Simulation summary

ZrFe₆Ge₆ (space group P6/mmm, hexagonal), neutral vacancy on the Ge sublattice (site 2 of 3), 39-atom simulation cell, with respect to the elemental phases by optPBE-vdW (remark: not the ground state; doubtful: it includes the strain energy of another functional's geometry) → defect formation energy 1.13 eV
Y₆Si₂CI₆ (space group C2/m, monoclinic) by HSE06+D3(BJ) (remark: doubtful: it includes the strain energy of another functional's geometry) → energy of mixing from Y2CI2 and Y2SiI2 in the R-3m structure 25.35 meV/atom
MgCd2HgS4 (space group I-42m) by DFT-r2SCAN → theoretical widest gap near the Fermi level 1.610 eV, theoretical gap between filled and empty levels 1.610 eV
K₃Ta₂PbO₉ (space group P3̄m1, trigonal), neutral vacancy on the O sublattice (next to 1 Pb and 1 Ta), 30-atom simulation cell, with respect to the elemental phases by DFT-PBEsol → defect formation energy 0.10 eV
Sr₂PtH₄ (space group I4/mmm, tetragonal), Rh substitutional on Pt, on 1 of 5 sublattice sites by DFT-r2SCAN → substitution energy 1.99 eV
TlHgCl₃ (100) (space group Pnma, orthorhombic), 9.1 Å slab by MS1 → theoretical band gap 3.10 eV [lab value: bulk TlHgCl3 (Pnma): band gap 2.74 eV (single crystal, 292 K, optical absorption edge)]
CoNi2Al4 (space group R-3m), (0001) surface, 12.9 Å film by DFT-PBEsol → density of states within about 0.2 eV of the Fermi level 0.196 states/eV per atom
Ti₃Al (001) (space group Pmmn, orthorhombic), 10.1 Å slab by DFT-PBEsol → surface energy 2.20 J/m²